{"formula": "Au2 Cd1 Ge1 Te4", "sg": "Amm2", "xc": "SCAN", "remark": "doubtful: it includes the strain energy of another functional's geometry", "ΔE_f [eV/atom]": -0.1}
{"formula": "A15 Mo3Ge", "sg": "Pm-3n", "xc": "r2SCAN meta-GGA", "shear modulus (VRH average) [GPa]": 128.3, "Hill Young's modulus E_H [GPa]": 329.1, "elastic modulus C11 [GPa]": 461.2, "elastic modulus C12 [GPa]": 147.9, "elastic modulus C44 [GPa]": 112.3, "VRH Poisson's ratio": 0.283}
{"formula": "S2 Se4 Sn2 W1", "sg": "P3m1", "case": "at 3 GPa", "xc": "DFT-LDA", "average volume per atom [Å^3/atom]": 20}
{"formula": "silver zinc niobium oxide AgZnNbO4", "sg": "C2", "case": "C2-ordered", "xc": "AM05", "remark": "doubtful: it includes the strain energy of another functional's geometry", "energy relative to the ordered I-4 structure [meV/atom]": -28.14}
{"formula": "C1 N1 Sc2 Y6", "sg": "P4/mmm", "case": "same cell size and shape as Y6Ga2CN", "xc": "r2SCAN meta-GGA", "mean nearest-neighbor separation [Å]": 2.581, "average of the 12 shortest interatomic distances from the Sc site [Å]": 3.391}
{"formula": "MgV2O6", "sg": "C2/m", "experimental value": "volume 11.28 Å³/atom (diffraction)", "xc": "PET-MAD-S 1.6 (machine-learned potential)", "average volume per atom [Å^3/atom]": 13}
{"formula": "C16H22N2O4S", "sg": "P1", "case": "at 4 GPa", "experimental value": "C16H22N2O4S (P1) at ambient pressure: volume 9.77 Å³/atom (173 K, diffraction)", "xc": "rVV10", "average volume per atom [Å^3/atom]": 8}
{"formula": "ordered Cs0.5K1.5S", "sg": "Ibam", "xc": "r2SCAN meta-GGA", "average volume per atom [Å^3/atom]": 37}
{"formula": "Ag1 S1 Se1 Y1", "sg": "P21", "case": "at 6 GPa", "xc": "HSE06 hybrid DFT", "calculated band gap [eV]": 1.8}
{"formula": "Cl", "sg": "Cmce", "case": "at 1.5 GPa", "xc": "r²SCAN+D3(BJ)", "minimum optical phonon frequency ω_min at the Γ point (imaginary modes negative) [cm-1]": 58.19}
{"formula": "Pd3Au3In2 intermetallic", "sg": "Pmmm", "xc": "HSE06 hybrid DFT", "remark": "doubtful: it includes the strain energy of another functional's geometry", "ΔE_f [eV/atom]": -0.5}
{"formula": "C8 Nb1 Si3 W4", "sg": "P3m1", "xc": "r2SCAN meta-GGA", "ρ_calc [g cm⁻³]": 8.675, "mean nearest-neighbor separation [Å]": 1.958, "cell parameter a [Å]": 3.136, "unit-cell parameter c [Å]": 22.66, "average of the 4 shortest interatomic distances from the Nb site [Å]": 2.077}